Computed values

Q: What does DFT-r2SCAN give for Mg3Ni2Si2 (space group Pbcm)?
A: The shear modulus is 52 GPa and the Young's modulus is 131 GPa.

Task: estimate the DFT-r2SCAN result for Sc4Co3Ru (space group P4/mmm).
Answer: bulk modulus 106 GPa

Task: estimate the r2SCAN+U result for RbBa2Cr2F11 (space group I4/mmm).
Answer: shear modulus 15 GPa and Young's modulus 40 GPa

Q: What does DFT-r2SCAN give for Mn2Pt5Al (space group Cmmm)?
A: The formation energy is -0.8 eV/atom.

Q: What does r2SCAN+rVV10 give for AuBi2 (space group Pa-3)?
A: The volume is 28 Å³/atom.

Task: estimate the DFT-r2SCAN result for K3As2Te4 (space group P2_1/c).
Answer: net magnetic moment 0.0 μB/atom

Task: estimate the r2SCAN+rVV10 result for B1 LaSb (no spin).
Answer: volume 35 Å³/atom
Measurements on LaSb (Fm-3m) find a volume of 33.93 Å³/atom (diffraction).

Task: estimate the DFT-r2SCAN result for Na2AuSb (space group Cmcm).
Answer: formation energy -0.6 eV/atom